Simulation summary

- Ce6Si4S17 in P-1, triclinic, using the r²SCAN-relaxed structure: B3LYP calculated direct gap E_g^dir 3.82 eV; vs lab value: band gap = 2.56 eV (triclinic)
- spinel zinc cobaltite: r2SCAN0 calculated direct gap E_g^dir 5.53 eV; vs lab value: ZnCo2O4 (Fd-3m): optical gap = 2.26 eV (film, optical transmission)